Computed values

tetragonal SrMgCoGa2 (P4/mmm) / SOGGA / atomic volume: 20.1 Å³/atom
monoclinic Co2TeSeS2 (P21), m/n superlattice, m = 2, n = 2 / MACE-MPA-0 (machine-learned potential) / atomic volume: 16.5 Å³/atom
Y4CdAuZn2 (P2/m), 2 + 2 superlattice / DFT (r2SCAN) / atomic volume: 23.6 Å³/atom
Sr3Ca3Sn2O (P-3m1), 2 + 2 superlattice / DFT (PBEsol) / atomic volume: 28.2 Å³/atom
tetragonal TaTi (P4/nmm), m/n superlattice, m = 2, n = 2 / DFT (LDA) / atomic volume: 16.6 Å³/atom
Sn2Ge2SeSTe2 (Pc), 2 + 2 superlattice / hybrid DFT (HSE06) / atomic volume: 27.2 Å³/atom
2H-gold / DFT (r2SCAN) / atomic volume: 17.6 Å³/atom; vs measured: volume 17.77 Å³/atom (diffraction)
tetragonal MoNi3Pd4 (P-4m2) / DFT (r2SCAN) / atomic volume: 13.3 Å³/atom
MgTaPt2 (P4/mmm) / OFR2 / atomic volume: 15.6 Å³/atom
ZrIr2Cu (P4/mmm) / DFT (PBEsol) / atomic volume: 14.8 Å³/atom
tetragonal MgZnO2 (P4/mmm), m/n superlattice, m = 1, n = 1 / DFT (r2SCAN) / atomic volume: 9.5 Å³/atom
tetragonal SrY2H8 (P4/mmm) / PET-OMAD-S (machine-learned potential) / atomic volume: 14.4 Å³/atom
hexagonal YAgO2 (P63/mmc) / MACE-MPA-0 (machine-learned potential) / atomic volume: 17.2 Å³/atom
cubic LaZrMn4 (F-43m), m/n superlattice, m = 1, n = 1 / DFT (PBEsol) / atomic volume: 15.2 Å³/atom
Li2Lu2Pd2SiGe (R3m), 1 + 1 superlattice / DFT (r2SCAN) / atomic volume: 16.1 Å³/atom
CdAs2 (I4122) / optB88-vdW / atomic volume: 26.5 Å³/atom